DFT results

crystal	symmetry	system	experimental value	method	remark	result
KLiNb2O6	R32	-	-	GGA-PBEsol	-	length of lattice vector a 5.476 Å; lattice parameter c 13.75 Å; density 4.574 g/cm³; average nearest-neighbor distance 2.068 Å; shortest K–neighbor distance in the first coordination shell 2.565 Å; first-shell K bond distance (max.) 2.912 Å
tetragonal CrFeNiCu	P4mm, No. 99	-	-	MACE-MPA-0 (machine-learned potential)	-	Hill-averaged shear modulus G_H 66.24 GPa; aggregate Young's modulus Y (VRH) 175.5 GPa; single-crystal elastic constant C11 278.6 GPa; single-crystal elastic constant C12 82.70 GPa; single-crystal elastic constant C13 134.4 GPa; single-crystal elastic constant C33 238.6 GPa
tetragonal GeO₂	-	+0.75% biaxial strain in the (001) plane	unstrained GeO2 (rutile, P42/mnm): band gap = 4.68 eV	GW (G0W0 from PBEsol)	-	calculated lowest direct band-gap energy E_dir 3.012 eV
HgZnSSe	P3m1	-	-	GGA-PBEsol	-	length of lattice vector a 4.063 Å; lattice parameter c 6.683 Å; density 6.551 g/cm³; average nearest-neighbor distance 2.409 Å
perovskite-type RbNbO₃	Amm2, No. 38	-	-	GGA-PBE	-	E_f -2.38 eV/atom
TiVO4	I-4m2	+1.2% biaxial strain in the (001) plane	-	r²SCAN	-	density of states N(E) averaged over approximately E_F ± 0.2 eV 0.547 states/eV per atom; near-E_F spin polarization 99.99 %; highest spin moment of any atom 0.866 μ_B
rhombohedral GaScO₃	R3m, No. 160	-	-	RPBE	-	CBM effective mass 0.28 m_e
trigonal GeBi₂Ga₂Se₇	P3̄m1, No. 164	-	-	rVV10	-	E_f -0.34 eV/atom
hexagonal WVSe₄	P6̄m2, No. 187	on the lattice of WMoSe4	-	HSE06	-	net magnetization 0.17 Bohr magnetons per atom
Sb	Pm-3m	at 6 GPa	Sb (Pm-3m) at ambient pressure: volume = 31.55 Å³/atom (diffraction)	r²SCAN	-	atomic volume 27.1 Å3/atom
RbThCuS3	Cmcm	-	-	r²SCAN	-	lowest zone-center optical phonon frequency (negative if imaginary) 44.81 cm⁻¹
Al4PAsSb2	Cm	+2% biaxial strain in the (100) plane	-	GGA-PBEsol	-	calculated energy gap 0.30 eV
orthorhombic In₃P₂As	Imm2, No. 44	-	-	GFN1-xTB (tight binding)	-	Hill-averaged shear modulus G_H 21.44 GPa; aggregate Young's modulus Y (VRH) 57.69 GPa; ν (Hill average) 0.346; H_V (empirical estimate) 3.237 GPa; polycrystalline longitudinal sound velocity 4.293 km/s; isotropic aggregate V_S 2.085 km/s
rhombohedral Ni₄GeSi₃	R3, No. 146	-1.2% biaxial strain in the (0001) plane	-	GGA-PBEsol	-	density of states N(E) averaged over approximately E_F ± 0.2 eV 0.360 states/eV per atom; total energy per atom referenced to zero strain 2.949 meV atom⁻¹; avg. in-plane stress (+ = tension) -3.249 GPa
Ga3P2As	P3m1	on the lattice of In3P2As	-	r2SCAN+rVV10	-	Hill-averaged shear modulus G_H 35.71 GPa; aggregate Young's modulus Y (VRH) 68.94 GPa; single-crystal elastic constant C11 72.35 GPa; single-crystal elastic constant C12 -1.14 GPa; single-crystal elastic constant C13 -5.21 GPa; single-crystal elastic constant C33 71.89 GPa
chalcopyrite NaPN2	I-42d	-1.6% biaxial strain in the (001) plane	-	GGA-PBEsol	-	CBM effective mass 0.77 m_e
trigonal CoIr₃Ni₂Si₃	P3m1, No. 156	-	-	r²SCAN	-	density 11.30 g/cm³; average nearest-neighbor distance 2.321 Å; length of lattice vector a 3.816 Å; lattice parameter c 9.755 Å; average distance from the Ir site to the atoms in its nearest-neighbour shell 2.619 Å
Ti2NiSi6	Immm	-	-	GGA-PBEsol	-	calculated energy gap 0.00 eV
cubic PdMg₃	Pm3̄m, No. 221	-	-	GGA-PBEsol	-	single-crystal elastic constant C44 56.91 GPa; ν (Hill average) 0.298
tetragonal Sr₂CuCrO₄	P4/mmm, No. 123	-	-	GGA-PBEsol	not the ground state	atomic volume 13.2 Å3/atom
tetragonal GeSc₂Se₂Te₂	I4̄m2, No. 119	+1.6% biaxial strain in the (001) plane, other dimensions held	-	PET-OMat-S (machine-learned potential)	-	total energy per atom referenced to zero strain 5.938 meV atom⁻¹; avg. in-plane stress (+ = tension) 2.108 GPa
α-WO₃	P4/nmm, No. 129	+1.6% biaxial strain in the (001) plane	-	LDA	-	total energy per atom referenced to zero strain 9.926 meV atom⁻¹; avg. in-plane stress (+ = tension) 7.887 GPa
trigonal Al₃P₂As	P3m1, No. 156	-	-	GFN1-xTB (tight binding)	without LO-TO splitting	highest optical phonon frequency at Γ 414 cm⁻¹
orthorhombic Ta₂O₅	Pbam, No. 55	-	-	GGA-PBE	-	relative total energy (I4/mmm phase taken as zero) -53.32 meV atom⁻¹
monoclinic CoNi₃O₄	P2/m, No. 10	+1.5% uniaxial strain along [100], other dimensions held	-	GGA-PBEsol	-	average nearest-neighbor distance 2.065 Å; shortest O–neighbor distance in the first coordination shell 2.064 Å; first-shell O bond distance (max.) 2.108 Å
B2 CoSi	-	+3.6% biaxial strain in the (111) plane	-	r²SCAN	-	atomic volume 11.0 Å3/atom
Ce3Tl	Pm-3m	+2% biaxial strain in the (001) plane	-	GGA-PBEsol	-	net magnetization 0.61 Bohr magnetons per atom
wurtzite MgO	P6₃mc, No. 186	at 4.5 GPa	MgO (NaCl type, Fm-3m) at ambient pressure: band gap = 8.0 eV	SCAN	-	calculated lowest direct band-gap energy E_dir 4.247 eV
orthorhombic HCoSe₂	Cmcm, No. 63	-	-	LDA	-	E_f -0.19 eV/atom
hexagonal Cu₇Al₂Ga₂	P6̄m2, No. 187	-	-	GGA-PBE	-	length of lattice vector a 4.156 Å; lattice parameter c 10.09 Å; density 7.023 g/cm³; average nearest-neighbor distance 2.445 Å; shortest Ga–neighbor distance in the first coordination shell 2.412 Å; first-shell Ga bond distance (max.) 2.841 Å
LaRh3B	Pm-3m	-	volume = 15.42 Å³/atom (diffraction)	WC	-	atomic volume 15.3 Å3/atom
trigonal Te	P3121	+1.5% biaxial strain in the (0001) plane	unstrained Te (hexagonal, P3121): band gap = 0.33 eV	PBE+D3(BJ)	doubtful: the gap is so narrow that the bands may be crossed or inverted	calculated lowest direct band-gap energy E_dir 0.108 eV